Compound	Symmetry	System	Functional	Remark	Result	experimental value
antifluorite Rb2Se	-	-	PET-MAD-S 1.6 (machine-learned potential)	-	atomic volume 43.2 Å3/atom	volume = 42.97 Å³/atom (diffraction)
CaPbZr2O6	Pmm2	-	BLYP	-	computed band-gap energy 3.39 eV	-
In3GaP4	P-43m	-2% uniaxial strain along [110]	DFT-PBE	-	computed min. direct gap 0.572 eV	In0.75Ga0.25P (P63mc): band gap = 1.6 eV (nanostructure, 10 K, photoluminescence assigned to band-to-band emission)
GeC	P3m1	-4.5% biaxial strain in the (0001) plane	DFT-r2SCAN	-	static ε_r 10.1	-
LiHgAs3O6	R3	-	HSE06@PBE	-	computed band-gap energy 3.39 eV	-
ScZnInO4	R3m	-	MACE-MPA-0 (machine-learned potential)	-	min. optical phonon freq. at Γ (imag. as negative) 77.66 cm⁻¹	-
TaRuZn2	Fm-3m	-	MACE-MPA-0 (machine-learned potential)	doubtful: the cell is unstable against strain in DFT	c11 88.95 GPa; c12 198.9 GPa; c44 118.0 GPa	-
cubic SrWO3	-	cell parameters taken from BaWO3	PET-OMAD-S (machine-learned potential)	-	min. optical phonon freq. at Γ (imag. as negative) 59.85 cm⁻¹	-